Computed values

PET-MAD-S 1.6 (machine-learned potential) predicts that Zn₃SeTe₂ [No. 186] has a B0 of 51 GPa.

r2SCAN meta-GGA predicts that La₂Zn₂AsSbO₂ [No. 99] has an E_f of -2.01 eV atom⁻¹.

DFT (PBEsol) predicts that YAl₃O₆ [No. 148] has a C33 of 299.1 GPa, a C44 of 70.76 GPa, a maximum zone-centre vibrational frequency of the computational cell of 699.8 cm⁻¹, a Hill-averaged Poisson ratio of 0.255, a longitudinal sound velocity vl (polycrystalline) of 8.664 km/s and a polycrystalline shear wave velocity of 4.966 km/s.

HSE06 hybrid DFT predicts that LaAuSe₂ [No. 58] (-1.5% biaxial strain in the (010) plane) has a theoretical direct band gap of 2.304 eV, a strain-induced change in total energy of 1.516 meV atom⁻¹ and an average in-plane stress (σxx + σyy)/2 (tensile > 0) of -0.566 GPa.

DFT (PBEsol) predicts that PdPt₃Zn₄ [No. 123] has a C33 of 221.0 GPa, a C44 of 92.35 GPa, a Hill-averaged Poisson ratio of 0.343, a longitudinal sound velocity vl (polycrystalline) of 4.469 km/s, a polycrystalline shear wave velocity of 2.184 km/s and a Debye temperature (elastic) of 303.8 K.

r2SCAN meta-GGA gives Sr₃Ca₃SnS₈ [No. 166] a cell volume per atom of 26.3 Å³ per atom.

vdW-DF-C09 gives PtSi₂ [No. 225] an E_f of -0.40 eV atom⁻¹.

DFT (PBEsol) gives Cd₅HgSe₄Te₂ [No. 156] an E_f of -0.43 eV atom⁻¹.

r2SCAN meta-GGA gives AgAlSe₂ [No. 115] (remark: without LO-TO splitting) an ω_max(Γ) of 395 cm⁻¹.

vdW-DF3-opt2 predicts that NaPS₃ [No. 71] has a theoretical band gap of 1.36 eV.

rev-vdW-DF2 gives 2H-WSe₂ [No. 194] (remark: without LO-TO splitting) an ω_max(Γ) of 300 cm⁻¹. In the lab, it shows a highest zone-centre phonon of 310 cm⁻¹ (resonant Raman scattering).

r2SCAN meta-GGA predicts that Hf₄SiC₂As [No. 187] has a bulk resistivity at room temperature of 33.2 uOhm cm.